Calculations on GeHfO8SiZr (space group No. 119) with HSE06@PBE yield a calculated min. direct gap of 6.886 eV. With LDA, we obtain for AlNbO6Pb2 (space group No. 25) ((001) in-plane biaxial strain of -1.5%) a calculated min. direct gap of 1.681 eV. Calculations on Ge3Si (space group No. 156) ([0001]–[11-20] shear strain: +2.25%) with WC (remark: doubtful: the gap is so narrow that the bands may be crossed or inverted) yield a calculated min. direct gap of 0.046 eV. Calculations on HfTiO4 (space group P21/c) with HSE06 yield a calculated min. direct gap of 3.753 eV. Calculations on a sheet of WSeS (+2.25% uniaxial strain along a shortest lattice vector, other dimensions held) with HSE06@PBE yield a calculated min. direct gap of 2.011 eV. Calculations on rutile germanium dioxide (uniaxial strain ∥ [100]: -0.8%) with HSE06@PBE yield a calculated min. direct gap of 3.445 eV. When unstrained GeO2 (rutile, P42/mnm) is measured, the band gap is 4.68 eV (10 K, optical absorption). With GLLB-SC, we obtain for O4SiSn (space group No. 31) a calculated min. direct gap of 4.278 eV. Calculations on skutterudite cobalt triarsenide with r²SCAN (remark: doubtful: the gap is so narrow that the bands may be crossed or inverted) yield a calculated min. direct gap of 0.086 eV. In the lab, it shows a band gap of 0.25 eV (thermal gap, approximate). Calculations on rubidium hexafluorosilicate (space group No. 225) (uniaxial strain ∥ [111]: +0.5%) with HSE06@PBE yield a calculated min. direct gap of 9.562 eV. Calculations on lanthanum aluminate (space group No. 194) with HSEsol yield a calculated min. direct gap of 4.811 eV. Experiment gives LaAlO3 (perovskite, R-3c) a band gap of 5.6 eV. Calculations on BaO6SrZr2 (space group No. 38) ((001) in-plane biaxial strain of -1.5%) with HSE06@PBE yield a calculated min. direct gap of 5.418 eV. Calculations on CuInO8W2 (space group No. 15) ((100) in-plane biaxial strain of +2.4%) with mBJ yield a calculated min. direct gap of 0.731 eV. Calculations on BaO6SrTi2 (space group No. 123) ((001) in-plane biaxial strain of -2%) with PBE0 yield a calculated min. direct gap of 4.280 eV. Measurements on BaO6SrTi2 (alloy, Pm-3m) find a smallest direct gap of 3.96 eV (film, optical transmittance). Calculations on a 2D form of Hf2Se6Zr with HSE06@PBE yield a calculated min. direct gap of 1.444 eV. Calculations on S3Se7Sn5 (space group No. 156) with HSE06@PBE yield a calculated min. direct gap of 1.639 eV. Calculations on Cl8CsRb (space group No. 7) with AM05 yield a calculated min. direct gap of 2.481 eV. Calculations on BrH5Pb2Rb2 (space group No. 123) with r²SCAN (remark: doubtful: the gap is so narrow that the bands may be crossed or inverted) yield a calculated min. direct gap of 0.554 eV. With HSE06, we obtain for La2LuO6Y (space group No. 6) a calculated min. direct gap of 5.633 eV. Calculations on α-LiAlO2 (space group R-3m) with GW (G0W0 from PBE) yield a calculated min. direct gap of 9.820 eV. With PBEsol, we obtain for a 2D form of GeSb2Se2Te2 (isotropic in-plane strain of +2.4%) a calculated min. direct gap of 0.433 eV. Calculations on Br6Cs2NaSc (space group No. 225) (lattice fixed to that of Cs2NaScI6) with LDA yield a calculated min. direct gap of 3.070 eV. Calculations on MgO2Zn (space group No. 160) ((0001) in-plane biaxial strain of +0.8%) with LDA yield a calculated min. direct gap of 1.551 eV. As measured, MgO2Zn (alloy, P63mc) has a band gap of 4.5 eV (film). With HSE06@PBE, we obtain for Ga2O5Zn2 (space group No. 194) a calculated min. direct gap of 3.019 eV. Calculations on InN3ScY (space group No. 156) (uniaxial strain ∥ [0001]: -2%) with HSE06 yield a calculated min. direct gap of 3.184 eV. Calculations on Ga3InO6 (space group No. 146) ((0001) in-plane biaxial strain of -2.4%) with GW (G0W0 from PBE) yield a calculated min. direct gap of 4.129 eV. Experimentally, In0.5Ga1.5O3 (alloy, monoclinic beta-Ga2O3 type (dominant), C2/m) has a band gap of 4.55 eV (film). Calculations on alumina (space group No. 164) with PBEsol yield a calculated min. direct gap of 4.641 eV. Experiment gives Al2O3 (α (corundum), R-3c) a band gap of 9.0 eV (approximate value). With GLLB-SC, we obtain for C2SiZr (space group No. 160) a calculated min. direct gap of 2.067 eV. Calculations on Al2B3Sb5 (space group No. 5) with PBE yield a calculated min. direct gap of 1.335 eV. With PBEsol+U, we obtain for cadmium titanate (space group No. 74) (lattice fixed to that of ZnTiO3) a calculated min. direct gap of 2.723 eV. In the lab, unstrained CdTiO3 (Pnma) shows a band gap of 2.8 eV (powder, diffuse reflectance). With PBE, we obtain for CuNbO3 (space group No. 167) a calculated min. direct gap of 0.417 eV. When CuNbO3 (C2/m) is measured, the smallest direct gap is 2.09 eV (powder, diffuse reflectance). Calculations on Ruddlesden-Popper strontium orthostannate (space group No. 139) ((001) in-plane biaxial strain of +1.5%) with GW (G0W0 from PBE) yield a calculated min. direct gap of 4.400 eV. When unstrained Sr2SnO4 (Cmce) is measured, the optical gap is 4.6 eV (roughly, at an unstated temperature, by optical absorption). Calculations on LiCl (space group P63mc) (+1.6% uniaxial strain along [0001]) with r²SCAN yield a calculated min. direct gap of 6.558 eV. When unstrained LiCl (rock salt, Fm-3m) is measured, the band gap is 9.4 eV (mostly low-temperature values).